Formula  Symmetry  System  measured  Theory  Remark  Result
Ca2TiMnO6  Fm-3m, cubic  -  -  PBEsol+U  not the ground state  largest local magnetic moment (spin contribution) 2.868 μ_B
NaNiInF6  P321, trigonal  -  -  r2SCAN  -  largest local magnetic moment (spin contribution) 1.780 μ_B
CrFeCo4Ge2  R-3m  -  -  PBE  -  largest local magnetic moment (spin contribution) 2.838 μ_B
LiCr3O8  Pnnm, orthorhombic  spins alternating (001) planes  -  PBEsol  -  largest local magnetic moment (spin contribution) 2.025 μ_B; E − E(FM start) -13.97 meV per Cr atom
CsMnVF6  Imma, orthorhombic  -  -  PBE+U  -  largest local magnetic moment (spin contribution) 4.670 μ_B
LaBi2FeO6  R3, rhombohedral  -  -  rSCAN  -  largest local magnetic moment (spin contribution) 4.075 μ_B
BaYCrO4  Pnma, orthorhombic  -  -  PBE+U  -  largest local magnetic moment (spin contribution) 2.860 μ_B
manganese(II) iodide (MnI2)  -  two-dimensional structure, +2% uniaxial strain along a shortest lattice vector, other dimensions held  -  PBEsol  -  largest local magnetic moment (spin contribution) 4.305 μ_B; strain energy Es 1.819 meV/atom; in-plane uniaxial stress (+ tensile, − compressive) 0.631 N/m
cuprous chromite (CuCrO2)  C2/m, monoclinic  +1% biaxial strain in the (001) plane, other dimensions held  unstrained CuCrO2 (R-3m): ordered moment 2.8 μB (single crystal, for Cr, 5 K, neutron diffraction)  HSE06  -  largest local magnetic moment (spin contribution) 2.884 μ_B
ilmenite-type manganese metastannate  -  -  -  PBE+U  -  largest local magnetic moment (spin contribution) 4.620 μ_B
HfVO4  P-4m2, tetragonal  -  -  RPBE  -  largest local magnetic moment (spin contribution) 1.065 μ_B
Li4TaCo3O8  R-3m, rhombohedral  -3% uniaxial strain along [0001]  -  PBEsol  -  largest local magnetic moment (spin contribution) 2.679 μ_B; applied uniaxial stress (σ > 0 for tension) -5.989 GPa